{"compound": "Co2MnSn", "space_group": "Fm-3m, cubic", "method": "r2SCAN+D4", "Co spin moment [μ_B]": 1.06, "Mn spin moment [μ_B]": 3.38, "experiment": "ordered moment = 0.75 μB (L2_1, for Co), ordered moment = 3.6 μB (L2_1, for Mn)"}
{"compound": "CoF2", "space_group": "P4_2/mnm, tetragonal", "method": "r2SCAN+D4", "Co spin moment [μ_B]": 2.59, "experiment": "ordered moment = 2.57 μB (for Co, at a low temperature)"}